Simulation summary

MACE-MPA-0 (machine-learned potential) run on tetragonal Sr2AlNbO6 [P4/mmm, tetragonal] finished: shear modulus (Hill average) = 97.29 GPa, Young's modulus (Hill average) = 242.2 GPa, elastic constant C11 = 316.9 GPa, elastic constant C12 = 94.01 GPa, elastic constant C13 = 95.06 GPa, elastic constant C33 = 235.2 GPa
vdW-DF-cx run on tetragonal Ni9In3C [P4/mmm, tetragonal] (remark: doubtful: it includes the strain energy of another functional's geometry) finished: energy of formation = 0.0 eV/atom
r2SCAN run on orthorhombic ZnAl2Se4 [Ama2, orthorhombic] (remark: doubtful: it includes the strain energy of another functional's geometry) finished: energy of formation = -1.0 eV/atom
PBEsol run on tetragonal TlAlH4 [I4/mcm, tetragonal] finished: energy of formation = 0.1 eV/atom
MACE-MPA-0 (machine-learned potential) run on Zn4SSeTe2 [P2/m] finished: energy of formation = -0.3 eV/atom
PBE run on rhombohedral PdHfO3 [R-3, rhombohedral], +2% uniaxial strain along [0001] finished: mean transverse strain = -0.557 %
AM05 run on LiCo7O8 [R-3m] finished: net moment = 0.2 μB/atom
PBE+rVV10L run on orthorhombic Ta2TiC3 [Immm, orthorhombic] finished: density of states within about 0.2 eV of the Fermi level = 0.310 states/eV per atom
vdW-DF-cx run on cubic MoP [Fm-3m, cubic] finished: volume = 15 Å³/atom; vs measured: MoP (P-6m2): volume = 14.35 Å³/atom (diffraction)
SCAN run on cubic KNbO3 [Pm-3m, cubic] finished: computed smallest direct gap = 2.450 eV
WC run on trigonal ordered CuIn0.5Al0.5O2 [P-3m1, trigonal] finished: energy of formation = -1.5 eV/atom
PBEsol run on orthorhombic NbWCN [Pmma, orthorhombic], -4.5% biaxial strain in the (001) plane finished: density of states within about 0.2 eV of the Fermi level = 0.229 states/eV per atom, energy relative to the unstrained cell = 104.4 meV/atom, mean in-plane stress, positive in tension = -37.94 GPa
HSE06 run on monoclinic NbV3O8 [Cm, monoclinic], spins alternating (010) planes finished: net moment = 0.0 μB/atom
PBE run on Mg16La6CrCd6 [Fm-3m] finished: largest spin moment on one atom = 3.660 μB
HSE06+D4 run on w-InN finished: computed band gap = 0.6 eV; vs measured: band gap = 0.7 eV (wurtzite, 298 K, approximate)
PBE run on orthorhombic Al3PN2 [Cmc2_1, orthorhombic], -3% uniaxial strain along [001] finished: mean electron mass = 0.37 m_e
EAM (force field) run on cubic W3Ni [Pm-3m, cubic] finished: shear modulus (Hill average) = 44.98 GPa, Young's modulus (Hill average) = 123.0 GPa, elastic constant C11 = 177.0 GPa, elastic constant C12 = 143.5 GPa, elastic constant C44 = 84.83 GPa, Poisson's ratio (Hill average) = 0.367
PBEsol run on hcp Nb [P6_3/mmc, hexagonal] finished: density = 8.592 g/cm³, mean distance to the nearest neighbour = 2.831 Å, lattice constant a = 2.831 Å, lattice constant c = 5.174 Å, shortest distance from Nb to another atom = 2.831 Å; vs measured: Nb (bc cubic, Im-3m): density = 8.57 g/cm³ (293 K)
PBEsol run on trigonal InAsO4 [P3_121, trigonal], +2.4% biaxial strain in the (0001) plane finished: volume = 16 Å³/atom
LDA run on CuAl [P-6m2], -0.75% uniaxial strain along [0001] finished: lowest optical phonon at the zone centre (negative if imaginary) = 186.8 cm⁻¹
PET-OMat-S (machine-learned potential) run on C49-TiSi2, +1.5% biaxial strain in the (001) plane finished: energy relative to the unstrained cell = 4.429 meV/atom, mean in-plane stress, positive in tension = 3.199 GPa
MACE-MPA-0 (machine-learned potential) run on rhombohedral MnNiTe2 [R3m, rhombohedral] (remark: doubtful: it includes the strain energy of another functional's geometry) finished: energy of formation = -0.2 eV/atom
LDA run on tetragonal Ti2AgCu [P4mm, tetragonal] finished: density of states within about 0.2 eV of the Fermi level = 0.561 states/eV per atom, mean Fermi velocity = 3.883 10⁵ m/s
PBE run on α-CoSO4, spins ferromagnetic finished: volume = 12 Å³/atom; vs measured: CoSO4 (Pnma): volume = 11.45 Å³/atom (diffraction)
PBE run on PbSnBr4, freestanding sheet finished: ionization energy = 6.5 eV
PBE+U run on Rb4NiO3 [P-1] finished: energy of formation = -1.2 eV/atom
LAK run on monoclinic NaFeSn2O6 [C2/c, monoclinic], +1.6% biaxial strain in the (001) plane (remark: not the ground state) finished: net moment = 0.5 μB/atom
r²SCAN+D3(BJ) run on beta-Ge3N4 [P6_3/m, hexagonal] (remark: doubtful: it includes the strain energy of another functional's geometry) finished: energy of formation = -0.2 eV/atom; vs measured: Ge3N4 (phase not stated): formation enthalpy = -65.3 kJ/mol, or -0.0967 eV/atom (298 K)
PBE run on CoNi3Cu2Sn6 [P-3m1] finished: energy of formation = 0.0 eV/atom
LDA run on BHfN2Cl [I-4m2] finished: static permittivity = 16
rev-vdW-DF2 run on trigonal WTaS3Te [P3m1, trigonal] finished: density of states within about 0.2 eV of the Fermi level = 0.764 states/eV per atom
r2SCAN run on orthorhombic Ag2PbGeTe4 [Ama2, orthorhombic], -2.4% biaxial strain in the (001) plane, other dimensions held finished: computed band gap = 0.7 eV